{"formula": "CsPO3", "sg": "P21/c, #14", "xc": "DFT (r2SCAN)", "net spin moment [μB per atom]": 0.00}
{"formula": "MnSe", "sg": "Cc, #9", "xc": "DFT (r2SCAN)", "volume per atom [Å³/atom]": 25.5, "measured": "MnSe (P63mc): volume 24.70 Å³/atom (diffraction)"}
{"formula": "Sr2InTaO6", "sg": "Fm-3m, #225", "xc": "DFT (PBE)", "enthalpy of formation [eV/atom]": -2.63}
{"formula": "Hf6IrAs2", "sg": "P-62m, #189", "xc": "DFT (r2SCAN)", "enthalpy of formation [eV/atom]": -0.84}